Calculated properties

| crystal | space group | system | functional | remark | result | observed |
|---|---|---|---|---|---|---|
| Br3 Rb1 | P-1 | - | PBEsol | - | formation energy per atom -1.09 eV/atom | Br3 Rb1 (Pnma): formation enthalpy = -100 kcal/mol (298 K) |
| wolframite-type ScTaO$_4$ | - | -3% uniaxial strain along [010] | r²SCAN | - | longest Sc–neighbour distance in the first coordination sphere 2.158 angstrom; strain averaged over the two transverse directions 0.853 % | - |
| MoP2 | Cmc21 | +1% biaxial strain in the (100) plane | PBEsol | - | average DOS within approximately ±0.2 eV of the Fermi level 0.164 states/eV per atom; energy relative to the unstrained structure 3.695 meV per atom; ⟨σ$_∥$⟩ (tension positive) 4.065 GPa | - |
| Nb1 Pt2 Ru1 | P4/mmm | - | HISS+SOC | - | theoretical electronic band gap 0.00 eV | - |
| Ag1 Hf1 Zr1 | P4/nmm | - | r²SCAN | - | mass per unit volume 10.01 g/cm³; mean distance to the closest neighbouring atom 3.023 angstrom; lattice constant a 3.138 angstrom; unit-cell edge length c 12.72 angstrom; average Hf-site bond length (14 nearest neighbors) 3.321 angstrom | - |
| Ca2 Pt3 Rh1 | R-3m | +6.75% shear strain between [1-100] and [0001] | r²SCAN | without LO-TO splitting | highest-frequency Γ mode without LO–TO splitting 249 cm^-1 | - |
| Ca1 Se1 Te3 Zn3 | R3m | -1.6% biaxial strain in the (0001) plane | PBEsol | - | lowest zone-centre optic mode frequency (negative when imaginary) 14.98 cm^-1; average high-frequency dielectric constant 7.492; n$_∞$ (orientational average) 2.737 | - |
| SiGe4C | P3m1 | - | PET-MAD-S 1.6 (machine-learned potential) | - | formation energy per atom 0.41 eV/atom | - |
| Ga3 Ge3 S2 Sb3 Se1 | P31m | - | HSE06+D3(BJ) | - | theoretical electronic band gap 0.71 eV | - |
| O3 Sc2 | P6$_3$/mmc | - | BLYP | - | mean atomic volume 12.9 Å³ per atom | O3 Sc2 (Ia-3): volume = 11.96 Å³/atom (diffraction) |
| In1 N4 Sc2 Y1 | I4/mmm | - | PBEsol | - | m$_e$* 0.30 m_0 | - |
| BaSc2Te4 | Cccm | - | PET-OMAD-S (machine-learned potential) | without LO-TO splitting | highest-frequency Γ mode without LO–TO splitting 284 cm^-1 | - |
| Mo4 Ti3 | R-3m | - | SCAN | doubtful: it includes the strain energy of another functional's geometry | formation energy per atom -0.13 eV/atom | - |
| In1 N1 V2 | R-3m | - | MACE-MPA-0 (machine-learned potential) | - | lowest zone-centre optic mode frequency (negative when imaginary) 57.71 cm^-1 | - |
| Al3P2As | Imm2 | -1.6% biaxial strain in the (001) plane | GFN1-xTB (tight binding) | - | energy relative to the unstrained structure 3.461 meV per atom; ⟨σ$_∥$⟩ (tension positive) -1.651 GPa | - |
| Ba2 In1 O6 P1 | Fm-3m | - | PBEsol | - | mean atomic volume 12.2 Å³ per atom | - |
| Cd5 Mg1 S6 | P3m1 | - | PBEsol | - | mean atomic volume 24.4 Å³ per atom | - |
| Pb1 Se5 Sn4 | C2/m | - | r²SCAN | without LO-TO splitting | highest-frequency Γ mode without LO–TO splitting 139 cm^-1 | - |
| tistarite (Ti$_2$O$_3$) | - | - | SCAN+rVV10 | - | mean atomic volume 10.3 Å³ per atom | volume = 10.53 Å³/atom (diffraction) |
| H2 Hf1 S1 | R3m | - | PBEsol | - | mean atomic volume 10.7 Å³ per atom | - |
| LaYSiSe | R3m | - | r²SCAN | - | formation energy per atom -1.53 eV/atom | - |
| As5 Ga3 In4 Sb2 | R3m | - | PET-OMAD-S (machine-learned potential) | - | stiffness matrix element C44 22.42 GPa; polycrystalline Poisson's ratio ν (Hill average) 0.287; hardness (Vickers, empirical estimate) 3.946 GPa; v$_L$ (polycrystal) 3.972 km s⁻¹; polycrystalline shear wave velocity 2.171 km s⁻¹; Debye temperature (elastic) 238.7 K | - |
| Cu1 La1 S3 Sn1 | Ama2 | on the lattice of YCuSnS3 | HSE06 | doubtful: a control may not isolate what it is meant to, or may not be quite as described | theoretical electronic band gap 1.75 eV | - |
| CsKO2 | C2/c | - | SCAN+rVV10 | - | harmonic mean of the directional hole effective masses 3.287 m_0 | - |
| Co3 S4 Ta1 | P-43m | - | PBEsol | not the ground state; doubtful: the run may have ended in a false, metastable or unconverged electronic or spin state; without LO-TO splitting | highest-frequency Γ mode without LO–TO splitting 407 cm^-1 | - |
| Hf1 O3 Pb1 | R3m | - | PET-OMat-S (machine-learned potential) | - | mean atomic volume 14.6 Å³ per atom | Hf1 O3 Pb1 (Pbam): volume = 14.10 Å³/atom (100 K, diffraction) |
| F6 Li1 Tl1 Zr1 | P312 | on the lattice of LiTlTiF6 | PBEsol | without LO-TO splitting | highest-frequency Γ mode without LO–TO splitting 581 cm^-1 | - |
| Al3 Nb1 Rh2 | P4/mmm | - | PET-OMat-S (machine-learned potential) | - | mean atomic volume 14.6 Å³ per atom | - |
| Mg1 Sc2 Ti1 | P4/mmm | - | r²SCAN | - | average DOS within approximately ±0.2 eV of the Fermi level 0.861 states/eV per atom; mean carrier speed at the Fermi energy 2.266 10⁵ m/s | - |
| IrCuMg4 | P4/mmm | on the lattice of IrCuIn4 | PBEsol | - | average DOS within approximately ±0.2 eV of the Fermi level 0.344 states/eV per atom; unscreened plasma energy averaged over polarisation directions 5.321 eV; ω$_p$ (basal plane) 5.354 eV; intraband plasma energy for polarisation parallel to the c axis 5.253 eV; direction-averaged ρλ 14.59 10⁻¹⁶ Ω m²; ρλ perpendicular to the c-axis 14.56 10⁻¹⁶ Ω m² | - |
| Ge1 Hg3 O4 | P1 | - | r²SCAN+D3(BJ) | - | bulk modulus B 42 GPa | - |
| Cd3 Mo1 N4 | Pmn2$_1$ | - | optB86b-vdW | doubtful | harmonic mean of the directional hole effective masses 1.369 m_0 | - |